First-principles data

We ran rVV10 on W2V2SSe7 (space group P3m1) (on the lattice of W2Mo2SSe7) and found that its mean density of states in a window of roughly ±0.4 eV centred on EF is 0.282 states/eV per atom, its spin polarisation of the electronic states near the Fermi level is -27.82 % and its largest on-site spin moment is 0.933 μB.

We ran DFT-PBEsol on orthorhombic SnAg2S2Te (space group Cmc2_1) and found that its θD^el is 176.1 K.

We ran SCAN on PbGeP2 (space group I-42d) (remark: doubtful: it includes the strain energy of another functional's geometry) and found that its formation energy per atom is 0.13 eV atom⁻¹.

We ran DFT (r2SCAN) on GdGa3O6 (space group R3) and found that its volume is 10.7 Å³ per atom.

When trigonal B2Al4P3As3 (space group P3m1) is calculated with DFT (r2SCAN), the direction-averaged hole mass mh (harmonic mean) is 0.354 m_0.

We ran DFT (r2SCAN) on orthorhombic Ga2AlZn3Y3La3 (space group Imm2) and found that its softest optical mode frequency at q = 0 (negative if unstable) is 47.23 cm-1.

We ran DFT-PBEsol on VRh (space group Pm-3m) (remark: without LO-TO splitting) and found that its top zone-centre optical mode is 165 cm-1.

When Ti3Nb3C4N2 (space group P4mm) is calculated with PET-OMAD-S (machine-learned potential), the volume is 10.3 Å³ per atom.

When monoclinic Sn6S2Se3Te (space group P2/m) is calculated with DFT (r2SCAN), the calculated Eg is 0.00 eV.

When tetragonal Co2MnMg (space group P4/mmm) ((001) biaxial strain, ε = -2.25%) is calculated with DFT (r2SCAN) (remark: without LO-TO splitting), the top zone-centre optical mode is 302 cm-1.

When tetragonal Ti2ZrLuP2 (space group I4mm) is calculated with PBEsol+U+SOC, the mean density of states in a window of roughly ±0.2 eV centred on EF is 0.722 states/eV per atom.

When 2H-MoTe2 (space group P6_3/mmc) is calculated with DD-r2SCANH, the calculated direct gap Eg,dir is 1.342 eV. When it is measured, the smallest direct gap is 1.03 eV (room-temperature photoluminescence).